First-principles data

PET-OMAD-S (machine-learned potential) gives the (100) surface of RhTe2 (space group Pnnm) (5.4 Å film) a γ<sub>surf</sub> of 1.07 J m-2. DFT-PBEsol gives Ga<sub>3</sub>In<sub>2</sub>PAs<sub>4</sub> (space group I-4m2) an E<sub>form</sub> of -0.25 eV atom⁻¹. revPBE gives B<sub>2</sub>PN (space group P-4m2) a calculated bandgap energy of 0.56 eV. r2SCAN+D3(BJ) predicts that a 2D form of Sn<sub>2</sub>Hf<sub>2</sub>S<sub>3</sub>Se<sub>5</sub> (space group Cm) (thickness 1 layer) has an E<sub>form</sub> of -1.00 eV atom⁻¹. DFT-PBEsol predicts that CdMgTe<sub>2</sub> (space group R3m) (+0.75% in-plane biaxial strain, (0001)-oriented (pseudocubic {111})) has a lattice parameter a of 4.613 angstrom and a c-axis length of 22.21 angstrom. DFT-PBEsol gives the (101) surface of ThCr2Si2-type Rh<sub>2</sub>BaAs<sub>2</sub> (thickness t = 7.7 Å) a γ<sub>surf</sub> of 0.90 J m-2. DFT-r2SCAN gives the (010) surface of NiCoGe<sub>2</sub> (space group Pmn2<sub>1</sub>) (thickness t = 16.0 Å) a γ<sub>surf</sub> of 2.39 J m-2. DFT-PBE gives Tl<sub>2</sub>Zr<sub>3</sub>Mg<sub>3</sub> (space group Amm2) a density of states within about 0.4 eV of the Fermi energy of 0.717 states/eV per atom. revPBE gives AuCu3-type ScIn3 (space group Pm-3m) a density of states within about 0.2 eV of the Fermi energy of 0.515 states/eV per atom. HSE06@PBE predicts that Cd<sub>2</sub>SeTe (space group R3m) has a calculated bandgap energy of 0.88 eV. DFT-PBEsol predicts that Pt3Pd2 (space group R-3m) has a volume of 14.8 Å3/atom. MACE-MPA-0 (machine-learned potential) gives cubic scandium nitride a bulk elastic modulus of 193 GPa. As measured, it has a bulk modulus of 221 GPa (powder, synchrotron XRD in a diamond anvil cell to 53.9 GPa).